Calculations on Ba2H3Br in P-3m1, No. 164 (with the lattice vectors of Ba2H3I) with LDA (remark: without LO-TO splitting) yield a top optical phonon of 888 cm-1.
With MACE-MPA-0 (machine-learned potential), we obtain for YNiHgGe2 in I-4m2 (+0.75% biaxial strain in the (001) plane) (remark: without LO-TO splitting) a top optical phonon of 235 cm-1.
Calculations on GaAlPSb in P-4m2, No. 115 with r²SCAN (remark: without LO-TO splitting) yield a top optical phonon of 404 cm-1.
With PBEsol, we obtain for WRh in Pmma, No. 51 (biaxially strained by -1.2% in the (010) plane) (remark: without LO-TO splitting) a top optical phonon of 239 cm-1.
With HSE06, we obtain for CsIrSe2 in P-3m1 (remark: without LO-TO splitting) a top optical phonon of 224 cm-1.
Calculations on lead telluride in P63/mmc, No. 194 with PBEsol (remark: without LO-TO splitting) yield a top optical phonon of 108 cm-1. In experiments on PbTe (rock salt, Fm-3m), the highest zone-centre phonon is 18 cm⁻¹ (5 K, optical spectroscopy).
With Tersoff (force field), we obtain for Si3C in Imm2, No. 44 (biaxially strained by -1.5% in the (001) plane) (remark: without LO-TO splitting) a top optical phonon of 1327 cm-1.
With HSE06, we obtain for Cd2PdPtH8 in C2/m (remark: without LO-TO splitting) a top optical phonon of 2122 cm-1.
With PBEsol, we obtain for Ti2V3C4 in C2/m, No. 12 (P = 12 GPa) (remark: without LO-TO splitting) a top optical phonon of 786 cm-1.
Calculations on Cs2RbInI4 in P2/m, No. 10 with r²SCAN (remark: without LO-TO splitting) yield a top optical phonon of 80 cm-1.
Calculations on Au3Sn4 in C2/m, No. 12 with PBEsol (remark: without LO-TO splitting) yield a top optical phonon of 147 cm-1.
Calculations on ZrPd3 in Pm-3m, No. 221 with optB88-vdW (remark: without LO-TO splitting) yield a top optical phonon of 195 cm-1.
Calculations on ditungsten nitride in P63/mmc, No. 194 (+4.5% biaxial strain in (10-10), no Poisson relaxation) with PBEsol (remark: without LO-TO splitting) yield a top optical phonon of 463 cm-1.
With PET-OMat-S (machine-learned potential), we obtain for AgMg2AlO4 in I-42m, No. 121 (remark: without LO-TO splitting) a top optical phonon of 708 cm-1.
With r²SCAN, we obtain for V4Pt in C2/m, No. 12 (remark: without LO-TO splitting) a top optical phonon of 287 cm-1.
With HISS, we obtain for B2 NiMn in Pm-3m, No. 221 (uniaxially strained by +1.5% along [111]) (remark: without LO-TO splitting) a top optical phonon of 262 cm-1.